{"compound": "Mo5Si3", "space_group": "C2/c", "system": "Mg(Mo) (15-fold site), 1 in 20", "method": "r2SCAN+D3(BJ)", "mean density of states in a window of roughly ±0.4 eV centred on E_F [states/eV per atom]": 0.570}
{"compound": "Y3MoO6", "space_group": "R-3", "system": "Ti substituting for Y, 16.7% Ti", "method": "PBEsol+DMFT", "largest long-lived d-shell local moment in the paramagnetic state [Bohr magnetons]": 2.753, "max. instantaneous d moment [Bohr magnetons]": 2.922}
{"compound": "MgInSnBi", "system": "(110) film, about 7 Å thick (on the ordered crystal's own axes), with Tl for the outermost In", "method": "vdW-DF3-opt1", "work function [eV]": 4.13}
{"compound": "Ca4BiTe2I", "space_group": "I4/mmm", "system": "Si substituting for Bi, 1 in 4", "method": "HSE06", "remark": "doubtful", "theoretical widest band gap in the vicinity of the Fermi level [eV]": 0.713, "theoretical energy gap between occupied and unoccupied states [eV]": 0.609}
{"compound": "vacancy-ordered double perovskite ZrCs2Cl6(111) slab", "system": "12.0 Å film", "method": "r2SCAN", "electron affinity [eV]": 2.97}
{"compound": "Al5CoFe4", "space_group": "P4/mmm", "method": "r2SCAN", "remark": "doubtful", "lattice constant a [Å]": 2.856, "c [Å]": 14.23}
{"compound": "BiPd5Se2", "system": "Sb(Bi) in a sheet, 1 in 4", "method": "r2SCAN", "mean density of states in a window of roughly ±0.4 eV centred on E_F [states/eV per atom]": 0.521}
{"compound": "CdGeO3", "space_group": "R-3c", "method": "r2SCAN", "mean atomic volume [A^3/atom]": 10.4, "experiment": "CdGeO3 (C2/c): volume 13.41 Å³/atom (diffraction)"}
{"compound": "Ag2S(001) slab", "space_group": "P212121", "system": "3.5 Å film", "method": "PBEsol+D3", "E_vac − E_VBM [eV]": 4.51}
{"compound": "WYAs3", "space_group": "P21/m", "method": "MS-B86bl", "mean atomic volume [A^3/atom]": 30.5}
{"compound": "Ba4SrIn6", "space_group": "P-6m2", "method": "rMS-RPBEl", "mean density of states in a window of roughly ±0.4 eV centred on E_F [states/eV per atom]": 0.676}
{"compound": "Al2InAs3", "space_group": "Cmc21", "system": "neutral V(Al), 36-atom cell, from the pure elements", "method": "PBEsol", "remark": "doubtful", "defect formation energy [eV]": 3.85}